DFT results

## FrKAu₄P₂ (space group I-4m2)
PBEsol results
calculated widest gap near the Fermi level: 0.800 eV
calculated gap between filled and empty levels: 0.800 eV

## ordered Na₀.₅Li₀.₅BeP(11-20) surface (space group P-3m1), 3.6 Å thick film
HSE06 results
ionization energy: 4.63 eV

## rutile germanium(IV) oxide
HISS results
calculated widest gap near the Fermi level: 5.408 eV
calculated gap between filled and empty levels: 5.408 eV
experimental value: band gap 4.68 eV (rutile, 10 K, optical absorption)

## MgBrAt (space group C2/m)
PET-MAD-S 1.6+D3(BJ) (machine-learned potential) results
bulk modulus: 16 GPa